## 4H-cadmium iodide, nanosheet, 1-layer
PBE+D3(BJ) results
ionization potential: 6.28 eV

## Cd1 Nb3 in Pm$\bar{3}$n, #223
MACE-MPA-0 (machine-learned potential) results
bulk modulus B: 119 GPa

## C1 Ge3 Si4 in Amm2, #38, neutral V$_{Ge}$ (site 2 of 2), periodic cell with 32 atoms
LDA results
D(E) averaged from about 0.4 eV below to about 0.4 eV above E$_{F}$: 0.189 states/eV per atom

## Ta$_{3}$N$_{5}$ (tantalum(V) nitride) in Cmcm, #63, (001) surface plane, 10.2 Å thick film
HSE06@PBE results
ionization potential: 5.38 eV
measured: Ta3N5 (orthorhombic, Cmcm): ionisation energy = 6.2 eV (nanostructure, UPS)

## Ge2 S1 Te1 in Cm, #8
PBEsol results
V/N: 22.6 Å^3/atom

## Al1 As1 In1 P1 in R3m, #160, (11$\bar{2}$0) surface plane, 4.1 Å thick film
PBEsol results
average nearest-neighbor distance: 2.386 Å
film thickness (nucleus to nucleus): 2.554 Å
min. internuclear distance: 2.330 Å

## F2 N2 Si1 Zr1 in Fdd2, #43, (010) surface plane, 7.4 Å thick film
PBEsol results
calculated lowest direct bandgap: 2.708 eV

## Fe1 Mn1 S1 Se1 in R3m, #160, (11$\bar{2}$0) surface plane, 7.0 Å thick film
SevenNet-l3i5 (machine-learned potential) results
E$_{surf}$: 0.28 J m-2

## L12 Fe$_{3}$Ge, (111) surface plane, 4.1 Å thick film
LDA results
E$_{vac}$ − E$_{F}$: 4.63 eV

## Ag2 Co1 Cu1 in P4mm, #99, (110) surface plane, 5.8 Å thick film
EAM (force field) results
E$_{surf}$: 1.22 J m-2

## Ba2 H3 N1 O6 in P$\bar{6}$2m, #189
PBE+D3(BJ) results
V/N: 13.4 Å^3/atom
measured: volume = 13.09 Å³/atom (150 K, diffraction)

## Ge3 Li18 Si5 in P3m1, #156
PET-OMat-S (machine-learned potential) results
V/N: 15.1 Å^3/atom

## 2H-tantalum disulfide in P6$_{3}$/mmc, #194, nanosheet, 1-layer
r2SCAN+D3(BJ) results
E$_{vac}$ − E$_{F}$: 6.07 eV
measured: TaS2 (P63/mmc): work function = 5.6 eV

## r-BN in R3m
LDA results
V/N: 8.6 Å^3/atom
measured: BN (F-43m): volume = 5.91 Å³/atom (diffraction)

## PtSn4 in Ccce, (110) surface, 5.6 Å film
PBEsol results
D(E) averaged from about 0.2 eV below to about 0.2 eV above E$_{F}$: 0.409 states/eV per atom

## Bi2 Ca1 in Cmcm, #63, (001) surface plane, 6.8 Å thick film
r²SCAN results
E$_{surf}$: 0.66 J m-2

## cotunnite-type CaH2 in Pnma, (010) surface, 7.1 Å film
PBE results
E$_{surf}$: 0.63 J m-2

## ε-HfH2 in I4/mmm, (100) surface, 5.2 Å film
r²SCAN results
remark: doubtful: it includes the strain energy of another functional's geometry
E$_{surf}$: 2.07 J m-2

## CrMn2O6 in Cmce, sheet, 1 layer
LDA+U results
magnetic moment per atom: 0.89 μ_B/atom

## AlB2-type scandium diboride, (11$\bar{2}$0) surface plane, 7.8 Å thick film
AM05 results
remark: doubtful
D(E) averaged from about 0.2 eV below to about 0.2 eV above E$_{F}$: 0.346 states/eV per atom

## marcasite-type ruthenium diantimonide, at a (001) biaxial strain of -2.4%
PBE results
lattice constant a: 5.874 Å
b-axis lattice constant: 6.581 Å
lattice parameter c: 3.273 Å
measured: RuSb2 (Pnnm): a = 5.951, b = 6.674, c = 3.179 Å (X-ray diffraction, on the paper's own axes)

## Hf2Zr2CN3 in P-3m1, neutral Zr vacancy, 32-atom cell
PBEsol results
mean outward displacement of first-shell atoms from the defect site: 0.105 Å
maximum atomic displacement in the host lattice: 0.109 Å

## theta-aluminum oxide in C2/m, #12, (100) surface plane, 11.4 Å thick film
HSE06@PBE results
ionization potential: 8.22 eV

## MgPbSeTe in R3m, (11-20) surface, 6.4 Å film
HSE06@PBE results
calculated electronic band gap: 1.27 eV

## Al2 Ga3 In3 P8 in C2, #5
GFN1-xTB (tight binding) results
bulk modulus B: 71 GPa

## Ge1 Sc2 Se2 Te2 in Imm2, #44, (100) surface plane, 5.6 Å thick film
optB88-vdW results
remark: doubtful: it includes the strain energy of another functional's geometry
E$_{surf}$: 0.28 J m-2

## D0a TaNi$_{3}$, Ti$_{Ta}$, sublattice concentration 1/8
PBE results
D(E) averaged from about 0.4 eV below to about 0.4 eV above E$_{F}$: 0.646 states/eV per atom

## Cs1 I6 Rb1 Sn1 in F$\bar{4}$3m, #216
PBEsol results
mass per unit volume: 4.783 g cm⁻³
average nearest-neighbor distance: 3.136 Å
lattice constant a: 11.51 Å
mean Cs–neighbor distance (12 nearest neighbors): 4.070 Å
mean Rb–neighbor distance (12 nearest neighbors): 4.070 Å

## Hf2 S3 Te3, nanosheet, at an in-plane biaxial strain of +1%
PBEsol results
lattice constant a: 3.713 Å
b-axis lattice constant: 5.962 Å
thickness t measured between outermost atomic centres: 6.419 Å

## MnV in Pm-3m, (110) surface, 10.1 Å film
PBE results
remark: doubtful
E$_{vac}$ − E$_{F}$: 4.75 eV

## Ge3 Si2 Sn1 in I$\bar{4}$m2, #119, (100) surface plane, 4.1 Å thick hydrogen-passivated film
PBE results
ionization potential: 4.67 eV

## Mo1 S2 Se2 W1 in Cm, #8, nanosheet, 3-layer-thick film
r2SCAN+D3(BJ) results
average nearest-neighbor distance: 2.443 Å
thickness t measured between outermost atomic centres: 15.89 Å
mean interlayer d-spacing: 6.337 Å